Simulation summary

GGA-PBEsol gives CuZn2GaS4 (I-42m) (-1% uniaxial strain along [001]) a lattice parameter along the a axis of 5.339 Å, a cell parameter along the c axis of 10.49 Å, a crystal density of 4.357 g/cm³, a mean nearest-neighbour distance of 2.286 Å, a shortest Ga nearest-neighbour distance of 2.290 Å and a maximum distance from Ga to its first-shell neighbors of 2.290 Å. As measured, unstrained CuZn2GaS4 (I-42m) has a = 5.363, c = 10.587 Å (299 K, diffraction).